## SiTiN2 (R-3m)
r2SCAN results
average volume per atom: 8.6 A^3/atom

## trigonal ScCuS2 (P3m1, trigonal)
PBEsol results
formation energy: -1.35 eV atom⁻¹

## MoB (P-6m2), on the lattice of MoC
PBEsol results
bulk resistivity × MFP, basal plane: 5.924 10⁻¹⁶ Ω m²
ρ0λ along c: 3.568 10⁻¹⁶ Ω m²

## alpha-alane (AlH3), at 15 gigapascals
PBE results
hole eff. mass (directional harmonic avg.): 0.802 m_e

## cubic ZrC
PBE results
D(E) averaged from about 0.2 eV below to about 0.2 eV above EF: 0.154 states/eV per atom
average electron speed at the Fermi level: 5.606 10⁵ m/s
Drude plasma energy ħω_p averaged over directions: 3.137 eV
product of resistivity and electron mean free path, averaged over directions: 31.66 10⁻¹⁶ Ω m²

## NbIn (I41/amd)
PBEsol results
theoretical density: 9.027 g/cm^3
mean nearest-neighbour distance: 2.918 angstrom
a: 4.126 angstrom
c-axis lattice parameter: 8.977 angstrom
⟨dNN⟩ (In site, 12-fold coordination): 3.005 angstrom

## tetragonal InB3P4 (P-4m2, tetragonal)
PBEsol results
D(E) averaged from about 0.2 eV below to about 0.2 eV above EF: 0.101 states/eV per atom
Voigt–Reuss–Hill shear modulus: 82.23 GPa
aggregate Young's modulus Y (VRH): 203.7 GPa
second-order elastic constant C11: 233.9 GPa
second-order elastic constant C12: 66.93 GPa
second-order elastic constant C13: 78.40 GPa

## tetragonal TiAgIr2 (P4/mmm, tetragonal), at the lattice parameters of TiAgAl2
PBE results
lowest zone-center optical phonon frequency (negative if imaginary): -60.81 cm^-1

## rhombohedral KNbO3 (R3m)
optB88-vdW results
theoretical bandgap energy: 2.19 eV

## cubic Mg2Si (Fm-3m, cubic), under biaxial strain of -2.4% in the (001) plane, other dimensions fixed
r²SCAN+D3(BJ) results
energy relative to the unstrained structure: 12.65 meV/atom
average in-plane stress (σxx + σyy)/2 (tensile > 0): -4.168 GPa

## NaNCO (R3m)
HSEsol results
theoretical bandgap energy: 5.89 eV

## rhombohedral KBrO3 (R3m, rhombohedral)
PET-OMat-S (machine-learned potential) results
Voigt–Reuss–Hill shear modulus: 8.21 GPa
aggregate Young's modulus Y (VRH): 20.23 GPa
second-order elastic constant C11: 33.79 GPa
second-order elastic constant C12: 11.33 GPa
second-order elastic constant C13: 7.11 GPa
second-order elastic constant C33: 11.70 GPa

## wurtzite AlP
r2SCAN results
hole eff. mass (directional harmonic avg.): 0.471 m_e

## rhombohedral AgBiS2 (R-3m, rhombohedral)
r²SCAN+D4 results
remark: doubtful: it includes the strain energy of another functional's geometry
formation energy: -0.37 eV atom⁻¹
expt.: AgBiS2 (phase not stated): formation enthalpy = -118.6 kJ/mol (298 K, EMF)

## trigonal BeZnS2 (P3m1, trigonal)
PBE0@PBE results
theoretical bandgap energy: 4.95 eV

## rock-salt LiCl (Fm-3m, cubic), (110) plane strained biaxially by -1.5%
PET-MAD-S 1.6 (machine-learned potential) results
average volume per atom: 16.4 A^3/atom
expt.: unstrained LiCl (Fm-3m): volume = 17.00 Å³/atom (diffraction)

## rock-salt TiC, (001) plane strained biaxially by -1.2%
PBEsol results
theoretical density: 5.120 g/cm^3
mean nearest-neighbour distance: 2.121 angstrom
shortest C–neighbor distance in the first coordination shell: 2.121 angstrom
first-shell C bond distance (max.): 2.159 angstrom
ε⊥ (normal to the (001) plane): 0.560 %
expt.: unstrained TiC (cubic, Fm-3m): density = 4.93 g/cm³ (293 K)

## δ-AuSn (P6_3/mmc, hexagonal), (11-20) plane strained biaxially by +0.8%
PW91 results
average volume per atom: 24.1 A^3/atom
expt.: unstrained AuSn (P63/mmc): volume = 22.35 Å³/atom (diffraction)

## GaBAs2 (P-4m2), +2% biaxial strain in the (001) plane
GW (G0W0 from PBE) results
theoretical bandgap energy: 1.16 eV

## cubic WRuSi (F-43m, cubic)
r2SCAN results
remark: doubtful
D(E) averaged from about 0.2 eV below to about 0.2 eV above EF: 0.056 states/eV per atom

## tetragonal AgAlTe2 (I-42d, tetragonal)
PBEsol results
me*: 0.10 m_e

## trigonal NbVC (P3m1, trigonal)
r2SCAN results
lowest zone-center optical phonon frequency (negative if imaginary): 180.9 cm^-1

## VAlN2 (P-4m2)
PBEsol results
D(E) averaged from about 0.2 eV below to about 0.2 eV above EF: 0.662 states/eV per atom
average electron speed at the Fermi level: 1.872 10⁵ m/s
electron spin polarization in an energy window around EF: 46.31 %
Voigt–Reuss–Hill shear modulus: 61.17 GPa
aggregate Young's modulus Y (VRH): 164.6 GPa
second-order elastic constant C11: 250.0 GPa

## SrMgSi (P-6m2)
r2SCAN results
average volume per atom: 28.0 A^3/atom

## trigonal TaMoN (P3m1, trigonal)
PET-OMat-S (machine-learned potential) results
second-order elastic constant C44: 60.57 GPa
Poisson's ratio (Voigt–Reuss–Hill average): 0.358
vL (polycrystal): 5.319 km/s
polycrystalline transverse sound velocity: 2.504 km/s
Debye temperature (elastic): 356.9 K

## monoclinic B2NP (Cm, monoclinic)
r²SCAN+D3(BJ) results
shortest N–neighbor distance in the first coordination shell: 1.515 angstrom
first-shell N bond distance (max.): 1.545 angstrom

## tetragonal ScAlN2 (P-4m2, tetragonal), under biaxial strain of +1.5% in the (100) plane, other dimensions fixed
LDA results
hole eff. mass (directional harmonic avg.): 1.882 m_e

## VNb (Pm-3m)
r2SCAN results
remark: without LO-TO splitting
highest optical phonon frequency at Γ: 242 cm^-1

## RuIrCuPt (P4mm)
PBEsol results
remark: without LO-TO splitting
highest optical phonon frequency at Γ: 258 cm^-1

## cubic K3Bi (Fm-3m), at 0.5 GPa
r2SCAN results
a: 8.508 angstrom
theoretical density: 3.519 g/cm^3
mean nearest-neighbour distance: 3.684 angstrom
shortest K–neighbor distance in the first coordination shell: 3.684 angstrom
first-shell K bond distance (max.): 3.684 angstrom
relative change in volume ΔV/V0: -3.382 %
expt.: K3Bi (HT, BiF3 type, Fm-3m) at ambient pressure: a = 8.805 Å (phase stable above 673 K); K3Bi (hexagonal, P63/mmc) at ambient pressure: density = 2.98 g/cm³ (calculated (X-ray) density)

## trigonal TaWC (P3m1, trigonal), at the lattice parameters of TaNbC
r2SCAN results
bulk resistivity at room temperature: 15.8 μΩ cm

## antifluorite Na2S (Fm-3m, cubic)
PBE0@PBE results
theoretical Eg (direct): 4.173 eV